Computed values

Tl4Sn5S12 (space group P-1) / r²SCAN+rVV10 / volume: 25 Å³ per atom [experiment: volume = 25.54 Å³/atom (293 K, diffraction)]
LiBa2AlO4 (space group Cmc21) / r²SCAN / volume: 18 Å³ per atom
L21 Au2HfIn / r²SCAN / volume: 19 Å³ per atom [experiment: volume = 17.28 Å³/atom (diffraction)]
Sr2Ta2O7 (space group Pnnm) / r²SCAN / volume: 14 Å³ per atom [experiment: Sr2Ta2O7 (Cmc21): volume = 13.84 Å³/atom (diffraction)]
BiAlO3 (space group R-3) / r²SCAN+rVV10 / volume: 14 Å³ per atom
Cs2GaTaSe4S (space group C2) / r²SCAN+rVV10 / volume: 31 Å³ per atom
Rb7Bi6ScHf2O18 (space group P-31m) / r²SCAN / volume: 21 Å³ per atom
Cu2FeSiS4 (space group Pmn21) / r²SCAN / volume: 18 Å³ per atom
ordered Mg0.25Zn0.75O (space group Cm) / HSE06 / volume: 12 Å³ per atom
α-V2O5 (space group Pmmn) / r²SCAN+U+rVV10 / volume: 12 Å³ per atom [experiment: volume = 12.65 Å³/atom (diffraction)]
W7Sb4S14 (space group P-3) / r²SCAN+rVV10 / volume: 22 Å³ per atom
CuAlBr4 (copper(I) tetrabromoaluminate) (space group Pna21) / r²SCAN+rVV10 / volume: 28 Å³ per atom [experiment: CuAlBr4 (P-42c): volume = 29.04 Å³/atom (293 K, diffraction)]
stillwellite-type BaBAsO5 / r²SCAN / volume: 14 Å³ per atom [experiment: BaBAsO5 (P31): volume = 13.54 Å³/atom (diffraction)]
Cs2SrNi4Ge4 (space group I4/mmm) / r²SCAN+rVV10 / volume: 27 Å³ per atom
Ta2WO8 (space group Cmcm) / r²SCAN+rVV10 / volume: 14 Å³ per atom
C40 vanadium disilicide / r²SCAN / volume: 12 Å³ per atom [experiment: volume = 12.82 Å³/atom (diffraction)]
Na4IrO5 (space group I4) / r²SCAN / volume: 12 Å³ per atom
Pt3Ga2Te2 (space group R-3m) / PBEsol / volume: 19 Å³ per atom
Sc2Ge2O7 (scandium pyrogermanate) (space group C2/c) / r²SCAN / volume: 12 Å³ per atom
Mo2Tc2C3 (space group P63/mmc) / r²SCAN / volume: 11 Å³ per atom
Ba4C7 (space group P212121) / r²SCAN+rVV10 / volume: 21 Å³ per atom
MgTa2N4 (space group Fd-3m) / HSEsol / volume: 12 Å³ per atom
Ag2Te (silver telluride) (space group Fd-3m) / r²SCAN+rVV10 / volume: 25 Å³ per atom [experiment: Ag2Te (P21/c): volume = 22.61 Å³/atom (diffraction)]
SiTe2 (silicon ditelluride) (space group I213) / r²SCAN+rVV10 / volume: 42 Å³ per atom
Li4Ca2Si2S3 (space group R-3m) / r²SCAN / volume: 19 Å³ per atom
MoCoB (space group Pnma) / r²SCAN+rVV10 / volume: 10 Å³ per atom [experiment: volume = 10.26 Å³/atom (diffraction)]
RbNaCu2Te2 (space group P-3m1) / r²SCAN / volume: 27 Å³ per atom
CsTlSn2O3 (space group P213) / r²SCAN / volume: 26 Å³ per atom
Rb2V40Sb11Se4Br2 (space group Imm2) / r²SCAN+rVV10 / volume: 17 Å³ per atom
Bi2Pt2AuTe4 (space group P-3m1) / r²SCAN+D4 / volume: 26 Å³ per atom
Cu16Zn8ThGe7S32 (space group P-42m) / B3LYP / volume: 20 Å³ per atom
CoTe3 (space group Im-3) / r²SCAN+rVV10 / volume: 26 Å³ per atom